First-principles data

[PET-OMat-S (machine-learned potential)] AuZn5 (space group No. 189), (10-10) slab, 4.1 Å thick: surface energy = 0.80 J/m²
[DD-RSH-CAM] Na2ZnO2 (space group No. 14), Li on the Na site (LiNa) (site 1 of 2), 1/16 substitution: theoretical widest gap near the Fermi level = 5.017 eV, theoretical gap between filled and empty levels = 5.017 eV
[r²SCAN] In4GaAl3P8 (space group Pm), neutral In vacancy (site 4 of 4), 32-atom cell: mean outward shift of the defect site's first shell of neighbours = -0.205 Å, largest shift of a host atom = 0.240 Å
[HSE03+SOC] Sr2MgAg (space group P4/mmm), (110) surface, 11.1 Å film: theoretical band gap = 0.00 eV
[r²SCAN+rVV10] Ti4Fe3Pd (space group No. 123), neutral antisite Ti on the Fe sublattice (TiFe) (site 2 of 3), 32-atom cell, chemical potentials of the pure elements (remark: doubtful: it includes the strain energy of another functional's geometry): formation energy = 0.66 eV
[r²SCAN+SOC] Ba2Pt5Au5 (space group Pmmm), Ca substituting for Ba (next to 6 Au and 12 Pt), 1 in 4: density of states within about 0.4 eV of the Fermi level = 0.462 states/eV per atom
[BEEF-vdW] Mo2Se3Te (space group P-6m2), Cl substituting for Te, 1 in 6 (remark: doubtful): net spin moment of the cell = 0.210 μB, largest spin moment on one atom = 0.052 μB
[vdW-DF-cx] WCu4 (space group No. 6), neutral antisite Cu on the W sublattice (CuW) (14-fold site), 30-atom simulation cell: density of states within about 0.4 eV of the Fermi level = 0.538 states/eV per atom
[HSE06] In2Sb4Se4Te5, Ge on the Sb site (GeSb) (site 3 of 4) in a sheet, 12.5% Ge substitution (remark: doubtful: the run may have ended in a false, metastable or unconverged electronic or spin state): work function = 5.63 eV
[PBEsol+DMFT] MoPt2SiGe2 (space group No. 26): largest lasting moment of a d shell in the paramagnet = 0.044 μB, largest instantaneous moment of a d shell = 1.698 μB, mass enhancement of the quasiparticles = 1.043
[r²SCAN] PdAu2Sn4 (space group C2/m): lattice constant a = 12.93 Å, lattice constant b = 4.206 Å, lattice constant c = 6.892 Å, density = 10.04 g/cm³, mean distance to the nearest neighbour = 2.735 Å, β of the conventional cell = 120.7 °
[BEEF-vdW] Nb3Rh (space group Pm-3n): theoretical band gap = 0.00 eV; vs observed: band gap 0 eV (a metal, no gap)
[optB88-vdW] TaNb2C3 (space group P4/nmm), (100) surface, 6.3 Å film (remark: doubtful: it includes the strain energy of another functional's geometry): surface energy = 3.43 J/m²
[r²SCAN] SrPtIn4 (space group No. 11): density of states within about 0.4 eV of the Fermi level = 0.342 states/eV per atom
[HSE12s] ZrSnTe2S2, 2D sheet: theoretical band gap = 0.00 eV
[r²SCAN] Ba3HfSn2O9 (space group No. 164): theoretical widest gap near the Fermi level = 3.367 eV, theoretical gap between filled and empty levels = 3.367 eV